First-principles data

Al2Ni (C2/m), (100) face, 12.6 Å film
functional: PBEsol
density of states within about 0.2 eV of the Fermi level: 0.459 states/eV per atom

IrPd (R-3m), (11-20) face, 5.4 Å film
functional: PBE
density of states within about 0.2 eV of the Fermi level: 1.603 states/eV per atom

Co6Pd (C2/m), (100) face, 3.9 Å film
functional: PBEsol
density of states within about 0.2 eV of the Fermi level: 1.382 states/eV per atom
spin polarisation near the Fermi level: -75.87 %
largest spin moment on one atom: 1.948 μB

TaVC2 (P4/mmm), (110) surface, 4.3 Å film
functional: r2SCAN
density of states within about 0.2 eV of the Fermi level: 0.448 states/eV per atom

cubic H2Ti, (111) face, 12.8 Å film
functional: PBEsol
density of states within about 0.2 eV of the Fermi level: 0.724 states/eV per atom

Co (Fm-3m)
functional: WC
density of states within about 0.2 eV of the Fermi level: 1.146 states/eV per atom
mean Fermi velocity: 3.845 10⁵ m/s
spin polarisation near the Fermi level: -73.23 %
largest spin moment on one atom: 1.608 μB
lab value: Co (cubic close-packed (fcc), nanocrystalline, Fm-3m): ordered moment = 1.8 μB (film, 21.6 nm, for Co, 300 K, SQUID magnetometry)

CoNi2, (0001) film, about 12 Å thick ({111} on the underlying cubic axes), with Cu for the outermost Ni
functional: optB88-vdW
density of states within about 0.2 eV of the Fermi level: 1.044 states/eV per atom
spin polarisation near the Fermi level: -66.29 %
largest spin moment on one atom: 1.554 μB

Ag3Pd (I4/mmm), (100) face, 6.2 Å film
functional: LDA
density of states within about 0.2 eV of the Fermi level: 0.310 states/eV per atom

C3NbTaV (Imm2), (010) face, 6.6 Å film
functional: PBEsol
density of states within about 0.2 eV of the Fermi level: 0.494 states/eV per atom

BiPd (P63/mmc), (11-20) face, 8.5 Å film
functional: PBEsol
remark: doubtful
density of states within about 0.2 eV of the Fermi level: 0.571 states/eV per atom

CoFe (Cmmm)
functional: LDA
density of states within about 0.2 eV of the Fermi level: 0.855 states/eV per atom
mean Fermi velocity: 3.738 10⁵ m/s
spin polarisation near the Fermi level: -65.22 %
largest spin moment on one atom: 2.665 μB
lab value: CoFe (ordered CsCl type, Pm-3m): ordered moment = 3.05 μB (for Fe, approximate)

PdAl (P213), (001) surface, 4.9 Å film
functional: PBE
density of states within about 0.2 eV of the Fermi level: 0.535 states/eV per atom

CNbTa (P3m1)
functional: LDA
density of states within about 0.2 eV of the Fermi level: 0.317 states/eV per atom
mean Fermi velocity: 3.111 10⁵ m/s

MoTi (Cmmm)
functional: WC
density of states within about 0.2 eV of the Fermi level: 1.069 states/eV per atom
mean Fermi velocity: 4.970 10⁵ m/s

Ru, (10-10) film, about 7 Å thick, with Ir for the outermost Ru
functional: PBE
density of states within about 0.2 eV of the Fermi level: 1.036 states/eV per atom

B4Fe (Pnnm), (010) face, 7.9 Å film
functional: LDA
remark: doubtful
density of states within about 0.2 eV of the Fermi level: 0.372 states/eV per atom